Ca2H5Ir (space group I4mm) | N12-SX (remark: without LO-TO splitting) | highest-frequency Γ mode without LO–TO splitting 2067 1/cm
AlFeHfIr (space group F-43m) | DFT-PBEsol (remark: without LO-TO splitting) | highest-frequency Γ mode without LO–TO splitting 296 1/cm
dehydroxylated pyrophyllite (Al2O11Si4) (space group P-1), +1.5% biaxial strain in the (001) plane | r2SCAN+D3(BJ) (remark: without LO-TO splitting) | highest-frequency Γ mode without LO–TO splitting 1114 1/cm
Mo4W5 (space group P-3m1), +3% shear strain between [1-100] and [0001] | CHGNet 0.3.0 (machine-learned potential) (remark: without LO-TO splitting) | highest-frequency Γ mode without LO–TO splitting 159 1/cm
C9GeSn2 (space group P3m1) | DFT-r2SCAN (remark: without LO-TO splitting) | highest-frequency Γ mode without LO–TO splitting 1178 1/cm
Cu3PTe4 (space group P-43m) | DFT-r2SCAN (remark: without LO-TO splitting) | highest-frequency Γ mode without LO–TO splitting 257 1/cm
fct FePt | DFT-PBEsol (remark: without LO-TO splitting) | highest-frequency Γ mode without LO–TO splitting 240 1/cm
sodalite-type Al6O12Sr4Te | DFT-r2SCAN (remark: without LO-TO splitting) | highest-frequency Γ mode without LO–TO splitting 949 1/cm
O4S3Sc4 (space group Amm2) | DFT-PBEsol (remark: without LO-TO splitting) | highest-frequency Γ mode without LO–TO splitting 596 1/cm
PtSe6SnTi (space group P3m1), +2.4% biaxial strain in the (0001) plane | rVV10 (remark: without LO-TO splitting) | highest-frequency Γ mode without LO–TO splitting 233 1/cm
Mg2OS (space group Cmmm) | DFT (LDA) (remark: without LO-TO splitting) | highest-frequency Γ mode without LO–TO splitting 557 1/cm
AlBGa2P4 (space group R3m) | GFN1-xTB (tight binding) (remark: without LO-TO splitting) | highest-frequency Γ mode without LO–TO splitting 645 1/cm
CuMoNiTi3 (space group I4/mmm), +2% biaxial strain in the (110) plane, other dimensions held | EAM (force field) (remark: without LO-TO splitting) | highest-frequency Γ mode without LO–TO splitting 268 1/cm
F6Rb2Zn (space group Fm-3m), on the lattice of Rb2HgF6 | DFT-r2SCAN (remark: without LO-TO splitting) | highest-frequency Γ mode without LO–TO splitting 494 1/cm
AlGaMn4 (space group Cmmm), -2.4% biaxial strain in the (001) plane | PET-OMat-S (machine-learned potential) (remark: without LO-TO splitting) | highest-frequency Γ mode without LO–TO splitting 396 1/cm
SrInP (space group P3m1) | PET-OMAD-S (machine-learned potential) (remark: without LO-TO splitting) | highest-frequency Γ mode without LO–TO splitting 245 1/cm
CuAu-ordered CuInSe2, -1.5% biaxial strain in the (001) plane | DFT-r2SCAN (remark: without LO-TO splitting) | highest-frequency Γ mode without LO–TO splitting 214 1/cm [observed: unstrained CuInSe2 (I-42d): highest zone-centre phonon 212 cm⁻¹ (unpolarised far-infrared reflectivity)]
ZnScInSSe3 (space group P1) | DFT-r2SCAN (remark: without LO-TO splitting) | highest-frequency Γ mode without LO–TO splitting 341 1/cm
InNi6V (space group P4/mmm) | PET-OMat-S (machine-learned potential) (remark: without LO-TO splitting) | highest-frequency Γ mode without LO–TO splitting 287 1/cm
hexagonal-diamond Ge (space group P63/mmc) | optB88-vdW (remark: without LO-TO splitting) | highest-frequency Γ mode without LO–TO splitting 273 1/cm [observed: highest zone-centre phonon 299 cm⁻¹ (4-layer polytype, powder, Raman)]
FOSr (space group C2/m), on the lattice of CaOF | DFT-r2SCAN (remark: without LO-TO splitting) | highest-frequency Γ mode without LO–TO splitting 983 1/cm
dhcp Pd | GFN1-xTB (tight binding) (remark: without LO-TO splitting) | highest-frequency Γ mode without LO–TO splitting 190 1/cm
Al2GaInN4 (space group I-42m), +1.2% biaxial strain in the (001) plane | DFT-PBEsol (remark: without LO-TO splitting) | highest-frequency Γ mode without LO–TO splitting 651 1/cm
pyrite-type O2Zn, -0.5% biaxial strain in the (110) plane | DFT-PBEsol (remark: without LO-TO splitting) | highest-frequency Γ mode without LO–TO splitting 872 1/cm
CaMn2P2 (space group P21/m) | PET-OMat-S (machine-learned potential) (remark: without LO-TO splitting) | highest-frequency Γ mode without LO–TO splitting 394 1/cm
ClCs4I4Tl (space group I4) | DFT-r2SCAN (remark: without LO-TO splitting) | highest-frequency Γ mode without LO–TO splitting 104 1/cm
O6Ru2Sr (space group P-31m) | PET-MAD-S 1.6+D3(BJ) (machine-learned potential) (remark: without LO-TO splitting) | highest-frequency Γ mode without LO–TO splitting 660 1/cm [observed: highest zone-centre phonon 632.5 cm⁻¹ (layered hexagonal, Ru honeycomb, powder, 300 K, polarized Raman)]
K2PdSe2 (space group Cmc21), on the lattice of K2PdS2 | DFT-PBEsol (remark: without LO-TO splitting) | highest-frequency Γ mode without LO–TO splitting 265 1/cm
AlGaIn4N6 (space group P3m1) | DFT-r2SCAN (remark: without LO-TO splitting) | highest-frequency Γ mode without LO–TO splitting 775 1/cm
CoNi7 (space group Fm-3m) | DFT-r2SCAN (remark: without LO-TO splitting) | highest-frequency Γ mode without LO–TO splitting 304 1/cm
TaTi2W3 (space group Cmmm) | DFT-r2SCAN (remark: without LO-TO splitting) | highest-frequency Γ mode without LO–TO splitting 258 1/cm
Au4Cs4SSe2Te (space group Imm2), on the lattice of Rb4Au4Se2TeS | DFT-PBEsol (remark: without LO-TO splitting) | highest-frequency Γ mode without LO–TO splitting 337 1/cm